{"formula": "BiIn", "sg": "F-43m, #216", "xc": "LDA", "remark": "doubtful: it includes the strain energy of another functional's geometry", "energy relative to the P4/nmm structure [meV/atom]": 36.84}
{"formula": "Cr2Ti", "sg": "Fd-3m, #227", "xc": "HSE12", "volume [Å³/atom]": 12.9, "expt.": "Cr2Ti (P63/mmc): volume = 14.05 Å³/atom (diffraction)"}
{"formula": "BaNi3", "sg": "R-3m, #166", "xc": "HSE06", "remark": "doubtful: the cells may be in different spin or electronic states, so their differences needn't come from the stated change", "density of states within about 0.2 eV of the Fermi level [states/eV per atom]": 0.557}
{"formula": "GdY3Ir6Ga2", "sg": "R3m", "xc": "PBEsol", "density of states within about 0.4 eV of the Fermi level [states/eV per atom]": 0.638, "spin polarisation near the Fermi level [%]": -0.10, "highest zone-centre vibration of the computed cell [cm⁻¹]": 278.7, "largest spin moment on one atom [μB]": 6.966, "energy of mixing from Y2Ir3Ga and Gd2Ir3Ga in the R-3m structure [meV/atom]": 0.570}
{"formula": "CdInMg", "sg": "F-43m, #216", "xc": "r2SCAN+D4", "volume [Å³/atom]": 24.7}
{"formula": "KSTl", "sg": "P3m1, #156", "xc": "PET-OMat-S (machine-learned potential)", "volume [Å³/atom]": 33.9}
{"formula": "GaMgRu", "sg": "Pmmm, #47", "xc": "LDA", "energy of formation [eV/atom]": -0.21}
{"formula": "Ga4O4Si", "sg": "I-4, #82", "xc": "SCAN+rVV10", "hole mass (harmonic mean over directions) [m_e]": 2.263}
{"formula": "BaN2Sn", "sg": "P4/nmm, #129", "xc": "r2SCAN", "remark": "without LO-TO splitting", "top optical phonon [cm-1]": 645}
{"formula": "half-Heusler GeIrNb", "xc": "TM", "volume [Å³/atom]": 17.7, "expt.": "GeIrNb (Pnma): volume = 15.52 Å³/atom (diffraction)"}
{"formula": "CuIr2Sn", "sg": "Fm-3m, #225", "xc": "MS0", "volume [Å³/atom]": 14.5}
{"formula": "L12 InPt3", "sg": "Pm-3m, #221", "case": "ε_[111] = +1.5%, uniaxial", "xc": "SCAN+rVV10", "volume [Å³/atom]": 15.7, "expt.": "unstrained InPt3 (Pm-3m): volume = 15.86 Å³/atom (diffraction)"}